At the LDA level, hexagonal Ti9Nb (space group P-6m2) (P = 10 GPa) shows an average volume per atom of 15.1 Å³ per atom.
According to MACE-MPA-0 (machine-learned potential), monoclinic HfZrO4 (space group Pc) (uniaxial strain ∥ [010]: +0.8%) has an average volume per atom of 11.6 Å³ per atom.
According to PBE, cubic Fe3Si (space group Fm-3m) (P = 5 GPa) has an average volume per atom of 10.7 Å³ per atom. In experiments on Fe3Si (Fm-3m) at ambient pressure, the volume is 11.34 Å³/atom (diffraction).
At the PBEsol level, tetragonal BaSrHf2O6 (space group P4/mmm) shows an average volume per atom of 14.1 Å³ per atom.
At the PET-OMAD-S (machine-learned potential) level, orthorhombic AgCd2CCl (space group Imma) (Cm-ordered) shows an average volume per atom of 17.8 Å³ per atom.
According to PBEsol, orthorhombic PdCdSi (space group Fmmm) has an average volume per atom of 16.7 Å³ per atom.
At the GFN1-xTB (tight binding) level, monoclinic ZrTi5N6 (space group C2/m) shows an average volume per atom of 9.2 Å³ per atom.
At the PBEsol level, rammelsbergite (NiAs2) ((001)-plane biaxial strain: +1.6%) shows an average volume per atom of 16.3 Å³ per atom. Measurements on unstrained NiAs2 (Pnnm) find a volume of 16.29 Å³/atom (diffraction).
At the r²SCAN level, trigonal CuCdGaO3 (space group P3m1) (P = 8 GPa) shows an average volume per atom of 10.6 Å³ per atom.
At the PBE level, trigonal LaScO3 (space group P3m1) (P = 8 GPa) shows an average volume per atom of 13.3 Å³ per atom. As measured, LaScO3 (Pnma) at ambient pressure has a volume of 13.31 Å³/atom (diffraction).
According to PBE+D3(BJ), rhombohedral AlBPSb (space group R3m) has an average volume per atom of 19.2 Å³ per atom.
At the CHGNet 0.3.0 (machine-learned potential) level, monoclinic Ti4PtNi3Si4 (space group Pm) ((001)-plane biaxial strain: +2.4%) shows an average volume per atom of 13.9 Å³ per atom.
At the r²SCAN+rVV10 level, niccolite (NiAs) shows an average volume per atom of 14.0 Å³ per atom. As measured, NiAs (P63/mmc) has a volume of 14.07 Å³/atom (diffraction).
According to PBE+D3(BJ), tetragonal SnSiGe2 (space group P-4m2) (uniaxial strain ∥ [100]: -3%) has an average volume per atom of 24.5 Å³ per atom.
According to PET-OMAD-S (machine-learned potential), Sc3Zn2CdGa3O12 (space group Cm) (-3% uniaxial strain along [010]) has an average volume per atom of 11.4 Å³ per atom.
According to CHGNet 0.3.0 (machine-learned potential), tetragonal MnFe4B2P (space group I4/mcm) ((100)-plane biaxial strain: -4.5%) has an average volume per atom of 9.4 Å³ per atom.